Ge7Si in C2/m, -0.5% biaxial strain in the (001) plane / optB86b-vdW / calculated smallest direct gap: 0.157 eV
cubic lead titanium oxide / B3PW91 / calculated smallest direct gap: 2.993 eV
Sr3SiSe in P3m1 / GW (G0W0@LDA) / calculated smallest direct gap: 1.205 eV
zinc tin trioxide in #12, +3% uniaxial strain along [001] / DFT (LDA) / calculated smallest direct gap: 0.992 eV; vs expt.: unstrained ZnSnO3 (R-3): band gap 3.7 eV (powder, optical absorption)
CsAgO in I4/mmm, started as I4/m / mBJ / calculated smallest direct gap: 2.592 eV
Hf₂BiKO₆ in #38, +4.5% biaxial strain in the (001) plane / HSE06@PBE / calculated smallest direct gap: 4.933 eV
rutile magnesium difluoride, started as rutile / LDA (VWN) / calculated smallest direct gap: 6.484 eV; vs expt.: band gap 12.0 eV
Zn₅MgO₆ in #146, at 2 GPa / HSE06@PBE / calculated smallest direct gap: 2.918 eV